Calculated properties

MgHg5S2Te4 [P3m1], at 6 GPa; PBEsol (remark: without LO-TO splitting); maximum zone-center phonon frequency (no LO-TO splitting): 397 1/cm
IrN2 [P21/c]; HSE06 (remark: without LO-TO splitting); maximum zone-center phonon frequency (no LO-TO splitting): 973 1/cm
MgLaSn [I4/mmm]; SevenNet-0 (machine-learned potential) (remark: without LO-TO splitting); maximum zone-center phonon frequency (no LO-TO splitting): 164 1/cm
In2GaZr [I4/mmm]; PBEsol (remark: without LO-TO splitting); maximum zone-center phonon frequency (no LO-TO splitting): 192 1/cm
lutetium sesquitelluride (Lu2Te3) [P2_1/m]; PBEsol (remark: without LO-TO splitting); maximum zone-center phonon frequency (no LO-TO splitting): 162 1/cm
PbZr2HfO8 [I-42m], at 2.5 GPa; PBEsol (remark: without LO-TO splitting); maximum zone-center phonon frequency (no LO-TO splitting): 674 1/cm
Hg4Zn2Se5Te [P3m1], +1% biaxial strain in the (10-10) plane; r2SCAN (remark: without LO-TO splitting); maximum zone-center phonon frequency (no LO-TO splitting): 213 1/cm
ZrW2S6 [C2/m]; r2SCAN+D3(BJ) (remark: without LO-TO splitting); maximum zone-center phonon frequency (no LO-TO splitting): 431 1/cm
Cu2CaAs2 [P-3m1], on the lattice of CaMn2As2; HSE06 (remark: without LO-TO splitting); maximum zone-center phonon frequency (no LO-TO splitting): 160 1/cm
GaInNAs [Pmn21], -3% biaxial strain in the (001) plane, other dimensions held; PBEsol (remark: without LO-TO splitting); maximum zone-center phonon frequency (no LO-TO splitting): 600 1/cm
ZnHg3MgS5 [R3m]; MACE-MPA-0 (machine-learned potential) (remark: without LO-TO splitting); maximum zone-center phonon frequency (no LO-TO splitting): 340 1/cm
Sr2Pb4Te5S [C2/m]; HSE06 (remark: without LO-TO splitting); maximum zone-center phonon frequency (no LO-TO splitting): 195 1/cm
4H-Ge [P63/mmc], -2.4% uniaxial strain along [11-20], other dimensions held; r2SCAN (remark: without LO-TO splitting); maximum zone-center phonon frequency (no LO-TO splitting): 307 1/cm [expt.: unstrained Ge (diamond type, Fd-3m): highest zone-centre phonon 301 cm⁻¹ (Raman scattering)]
AlB2-type ZrB2 [P6/mmm], +4.5% shear strain between [0001] and [1-100]; PBEsol (remark: without LO-TO splitting); maximum zone-center phonon frequency (no LO-TO splitting): 788 1/cm
Cs2LiInCl6 [P-3m1], -0.75% uniaxial strain along [1-100]; PET-OMat-S (machine-learned potential) (remark: without LO-TO splitting); maximum zone-center phonon frequency (no LO-TO splitting): 309 1/cm [expt.: unstrained Cs2LiInCl6 (R-3m): highest zone-centre phonon 321 cm⁻¹ (powder, Raman)]
LiGeAs [R-3m], on the lattice of LiSnAs; r2SCAN+rVV10 (remark: without LO-TO splitting); maximum zone-center phonon frequency (no LO-TO splitting): 290 1/cm